According to GGA-PBEsol, Mg6CdIn (space group P-6m2) has a bulk modulus of 43 GPa.
At the GGA-PBEsol level, cubic SrCl2 shows a bulk modulus of 38 GPa. When it is measured, the bulk modulus is 34.3 GPa (195 K, from ultrasonic pulse-echo elastic constants).
At the PET-OMAD-S (machine-learned potential) level, Hf2TiC3 (space group Immm) shows a bulk modulus of 230 GPa.
According to PET-OMAD-S (machine-learned potential), Na3Li (space group Fm-3m) has a bulk modulus of 9 GPa.
At the GGA-PBEsol level, rocksalt BaTe (space group Fm-3m) (at p = 3 GPa) shows a bulk modulus of 45 GPa. Measurements on BaTe (Fm-3m) at ambient pressure find a bulk modulus of 35.8 GPa.
At the GGA-PBEsol level, Ag2BrCl (space group P4/mmm) shows a bulk modulus of 55 GPa.
At the GGA-PBE level, cubic CaF2 (at p = 16 GPa) shows a bulk modulus of 145 GPa. As measured, CaF2 (Fm-3m) at ambient pressure has a bulk modulus of 84.1 GPa (single crystal, 298 K, from single-crystal elastic constants).
According to GGA-PBEsol, zinc-blende CdS (space group F-43m) has a bulk modulus of 61 GPa. When CdS (greenockite, P63mc) is measured, the bulk modulus is 62.7 GPa (single crystal, 298 K, adiabatic).
At the r2SCAN meta-GGA level, Mo3Ag (space group Pm-3n) shows a bulk modulus of 238 GPa.
According to GGA-PBEsol, In2GaN3 (space group P-3m1) has a bulk modulus of 191 GPa.
At the GGA-PBEsol level, ZnTe (at p = 2 GPa) shows a bulk modulus of 61 GPa. Experiment gives ZnTe (cubic ZnS type, F-43m) at ambient pressure a bulk modulus of 51 GPa (mean cation polyhedral modulus, equals crystal's by symmetry).
According to PET-OMat-S (machine-learned potential), PtGeO2 (space group R-3m) has a bulk modulus of 141 GPa.
According to GGA-PBEsol, TiWAlC (space group P63mc) has a bulk modulus of 188 GPa.
At the PET-OMat-S (machine-learned potential) level, VTiSi4 (space group F222) shows a bulk modulus of 157 GPa.
According to GGA-PBE, rocksalt ScN (space group Fm-3m) has a bulk modulus of 202 GPa. As measured, it has a bulk modulus of 221 GPa (powder, synchrotron XRD in a diamond anvil cell to 53.9 GPa).
At the GGA-PBEsol level, rocksalt ScP (space group Fm-3m) shows a bulk modulus of 104 GPa.